{"compound": "Pt₃Ir₃Ni₂", "space_group": "P4/mmm, No. 123", "method": "r2SCAN", "remark": "the magnetic order is undecided", "largest atomic moment [μB]": 0.97, "magnetisation [T]": 0.30, "size of the spin polarisation at Fermi level [%]": 29, "lead of parallel spins over the best other order [meV per magnetic atom]": 2}
{"compound": "V₇N₆", "space_group": "R-3, No. 148", "method": "r2SCAN", "largest atomic moment [μB]": 1.34, "magnetisation [T]": 0.00, "size of the spin polarisation at Fermi level [%]": 0.00, "lead of parallel spins over the best other order [meV per magnetic atom]": -55}
{"compound": "Ni₂Mn", "space_group": "I4₁/amd, No. 141", "method": "r2SCAN", "remark": "the magnetic order is undecided", "largest atomic moment [μB]": 3.56, "magnetisation [T]": 1.65, "size of the spin polarisation at Fermi level [%]": 35, "lead of parallel spins over the best other order [meV per magnetic atom]": 2}
{"compound": "Cs2Ni5Al2O6(AsO4)2", "space_group": "P-1", "method": "r2SCAN+U+rVV10", "remark": "the magnetic order is undecided", "largest atomic moment [μB]": 1.66, "magnetisation [T]": 0.07, "lead of parallel spins over the best other order [meV per magnetic atom]": -51.1}
{"compound": "BiGa₂Ba₇", "space_group": "Cmc2₁, No. 36", "method": "r2SCAN+rVV10", "remark": "the magnetic order is undecided", "largest atomic moment [μB]": 0.21, "magnetisation [T]": 0.00, "size of the spin polarisation at Fermi level [%]": 0.00, "lead of parallel spins over the best other order [meV per magnetic atom]": 0.0}
{"compound": "ScCu₁₂Bi₁₀GdSr₁₂S₃₆", "space_group": "Pm, No. 6", "method": "r2SCAN", "remark": "the magnetic order is undecided", "largest atomic moment [μB]": 6.96, "magnetisation [T]": 0.05, "lead of parallel spins over the best other order [meV per magnetic atom]": 0.0}
{"compound": "Ti₇O₉", "space_group": "C2/m, No. 12", "method": "r2SCAN+U", "largest atomic moment [μB]": 0.95, "magnetisation [T]": 0.00, "lead of parallel spins over the best other order [meV per magnetic atom]": -159}
{"compound": "Al₄Ni₅Mn₇", "space_group": "P-43m, No. 215", "method": "r2SCAN", "largest atomic moment [μB]": 3.62, "magnetisation [T]": 0.36, "size of the spin polarisation at Fermi level [%]": 0.00, "lead of parallel spins over the best other order [meV per magnetic atom]": -70}
{"compound": "Mg7MnO8", "space_group": "Fm-3m", "method": "r2SCAN+U", "largest atomic moment [μB]": 4.21, "magnetisation [T]": 0.00, "lead of parallel spins over the best other order [meV per magnetic atom]": -3}
{"compound": "Mg2Cr8Pd9Pt4Cd", "space_group": "P4/mmm", "method": "r2SCANh", "largest atomic moment [μB]": 3.49, "magnetisation [T]": 0.00, "lead of parallel spins over the best other order [meV per magnetic atom]": -290}
{"compound": "Na20CoMo9O40", "space_group": "I-4", "method": "r2SCAN+U", "remark": "the magnetic order is undecided", "largest atomic moment [μB]": 0.50, "magnetisation [T]": 0.01, "lead of parallel spins over the best other order [meV per magnetic atom]": 0.0}
{"compound": "Fe₄CuLiO₈", "space_group": "P4₃2₁2, No. 96", "method": "r2SCAN+U", "largest atomic moment [μB]": 3.92, "magnetisation [T]": 0.16, "lead of parallel spins over the best other order [meV per magnetic atom]": -268}
{"compound": "Fe3NiSi4", "space_group": "R3", "method": "r2SCAN", "largest atomic moment [μB]": 0.76, "magnetisation [T]": 0.29, "size of the spin polarisation at Fermi level [%]": 51, "lead of parallel spins over the best other order [meV per magnetic atom]": 20}
{"compound": "B20 manganese monosilicide", "observed": "ordered moment 0.4 μB (B20, for Mn, approximate, helical ordered state), saturation magnetisation 0.188 T (field-induced saturation, low temperature)", "method": "r2SCAN", "largest atomic moment [μB]": 2.19, "magnetisation [T]": 1.00, "size of the spin polarisation at Fermi level [%]": 65, "lead of parallel spins over the best other order [meV per magnetic atom]": 59}
{"compound": "Mn₂Ta₂SiP", "space_group": "Pmc2₁, No. 26", "method": "r2SCAN+rVV10", "largest atomic moment [μB]": 2.29, "magnetisation [T]": 0.00, "size of the spin polarisation at Fermi level [%]": 0.00, "lead of parallel spins over the best other order [meV per magnetic atom]": -42}
{"compound": "Fe₅MnSi₄", "space_group": "R-3m, No. 166", "method": "r2SCAN", "remark": "the magnetic order is undecided", "largest atomic moment [μB]": 2.85, "magnetisation [T]": 0.40, "size of the spin polarisation at Fermi level [%]": 41, "lead of parallel spins over the best other order [meV per magnetic atom]": 3}
{"compound": "ZnMn₂N", "space_group": "Cmcm, No. 63", "method": "r2SCAN", "largest atomic moment [μB]": 3.16, "magnetisation [T]": 0.00, "size of the spin polarisation at Fermi level [%]": 0.00, "lead of parallel spins over the best other order [meV per magnetic atom]": -218}
{"compound": "V₈TlSe₁₄S₂", "space_group": "P2/m, No. 10", "method": "r2SCAN", "remark": "the magnetic order is undecided", "largest atomic moment [μB]": 1.43, "magnetisation [T]": 0.18, "size of the spin polarisation at Fermi level [%]": 45, "lead of parallel spins over the best other order [meV per magnetic atom]": 0.0}
{"compound": "FeMoAs₂", "space_group": "Pnma, No. 62", "method": "r2SCAN", "largest atomic moment [μB]": 2.20, "magnetisation [T]": 0.00, "size of the spin polarisation at Fermi level [%]": 0.00, "lead of parallel spins over the best other order [meV per magnetic atom]": -9}
{"compound": "double perovskite MnCoY₂O₆", "method": "HSE06", "largest atomic moment [μB]": 3.26, "magnetisation [T]": 0.00, "lead of parallel spins over the best other order [meV per magnetic atom]": -2}
{"compound": "W₁₇TiEuS₃₅", "space_group": "P3m1, No. 156", "method": "r2SCAN+rVV10", "remark": "the magnetic order is undecided", "largest atomic moment [μB]": 6.68, "magnetisation [T]": 0.08, "lead of parallel spins over the best other order [meV per magnetic atom]": 0.0}
{"compound": "V₄In₃NiO₁₆", "space_group": "P-1, No. 2", "method": "r2SCAN+U", "remark": "the magnetic order is undecided", "largest atomic moment [μB]": 1.05, "magnetisation [T]": 0.04, "lead of parallel spins over the best other order [meV per magnetic atom]": -1}
{"compound": "BeFe₄SbAs", "space_group": "P4/mbm, No. 127", "method": "r2SCAN", "largest atomic moment [μB]": 2.63, "magnetisation [T]": 1.21, "size of the spin polarisation at Fermi level [%]": 41, "lead of parallel spins over the best other order [meV per magnetic atom]": 13}
{"compound": "β-copper pyrovanadate", "observed": "Cu2V2O7 (Fdd2): ordered moment 0.93 μB (for Cu, neutron diffraction)", "method": "r2SCAN+U+rVV10", "largest atomic moment [μB]": 0.72, "magnetisation [T]": 0.00, "lead of parallel spins over the best other order [meV per magnetic atom]": -7}